Simulation summary

Formula, Space group, System, measured, Functional, Remark, Result
InCu2Sn4, R-3m, -, -, PET-OMat-S (machine-learned potential), without LO-TO splitting, maximum zone-center phonon frequency (no LO-TO splitting) 140 cm⁻¹
CdCsSb, No. 186, -, -, PBEsol, -, ΔE_f -0.3 eV/atom
Mg2TeO5, No. 63, -, -, PBEsol, -, cell volume per atom 12 Å3/atom
GaCoRhHf, No. 216, -, -, PBEsol, -, ΔE_f -0.7 eV/atom
Al3Nb4, No. 139, "(001) in-plane biaxial strain of +3%, no out-of-plane cell relaxation", -, PET-OMat-S (machine-learned potential), -, "strain energy per atom 28.53 meV/atom; average in-plane normal stress (+ tensile, − compressive) 8.139 GPa"
AuCuSr4Sb2, No. 123, -, -, HSE06, -, m_e* 0.17 m_0
MoMnS4Cl, No. 129, -, -, r2SCAN+rVV10, without LO-TO splitting, maximum zone-center phonon frequency (no LO-TO splitting) 465 cm⁻¹
WSSe, R3m, -, -, PET-MAD-S 1.6+D3(BJ) (machine-learned potential), -, energy difference ΔE with respect to the P3m1 arrangement having 13% dissimilar-atom pairs -5.911 meV/atom
AgGe2Te3, C2/c, -1% biaxial strain in the (010) plane, -, CHGNet 0.3.0 (machine-learned potential), -, "strain energy per atom 0.459 meV/atom; average in-plane normal stress (+ tensile, − compressive) -0.266 GPa"
NaCl, No. 160, lattice fixed to that of AgCl, unstrained NaCl (Fm-3m): band gap 8.75 eV (at an uncertain temperature), r2SCAN, -, calculated energy band gap 5.7 eV
Hf4FeZn, P4/mmm, -, -, PBEsol, -, ΔE_f -0.2 eV/atom
InNi2Cr, No. 221, lattice fixed to that of CrNi2Al, -, r2SCAN, -, net magnetization 0.7 μ_B/atom
NiCoCr6Nb2Ta2, No. 10, -, -, PBEsol, -, density of states within about 0.4 eV of the Fermi energy 1.252 states/eV per atom
SnFe2Zr, No. 225, lattice fixed to that of ZrRu2Sn, -, SCAN, -, density of states within about 0.2 eV of the Fermi energy 1.327 states/eV per atom; mean Fermi velocity ⟨v_F⟩ 1.607 10⁵ m/s; degree of spin polarisation around E_F -82.68 %; maximum local spin moment 2.628 Bohr magnetons
Zn4Hg3CdS8, No. 156, -, -, PBEsol, -, directionally averaged hole effective mass (harmonic mean) 0.230 m_0; arithmetic mean of the Voigt and Reuss shear moduli 22.58 GPa; modulus of elasticity (Hill average) 60.89 GPa; stiffness matrix element C11 93.37 GPa; stiffness matrix element C12 51.63 GPa
Y2AsP, No. 123, -, -, SevenNet-0 (machine-learned potential), -, lowest q = 0 optical phonon frequency ν_opt (minus sign if imaginary) 85.09 cm⁻¹
CdBaO2, No. 129, -, CdBaO2 (Pnma): volume 16.86 Å³/atom (diffraction), PBEsol+D3(BJ), -, cell volume per atom 17 Å3/atom
PtCr, No. 51, ε_biax = -3% in the (001) plane, -, BEEF-vdW, -, net magnetization 0.0 μ_B/atom
KGeVCl6, No. 5, 90° spin spiral, -, LDA+U, -, net magnetization 0.0 μ_B/atom
Bi3Sn4In4Sb, No. 215, -, -, PBEsol, -, calculated energy band gap 0.0 eV
Ge5SSe3Te, R3m, R3m order with 29% unlike pairs, -, r2SCAN, -, lattice parameter a 3.948 Å; unit-cell edge length c 53.12 Å; density 5.279 g/cm3; mean nearest-neighbour distance 2.642 Å
K3AgH4, Imm2, -, -, HSE06, -, calculated minimum vertical band gap 3.094 eV
V4Co3CdO12, No. 204, -, -, PBEsol, -, net magnetization 0.4 μ_B/atom
C6H15Cl3CuN2O, No. 33, -, -, B1WC, -, maximum local spin moment 0.629 Bohr magnetons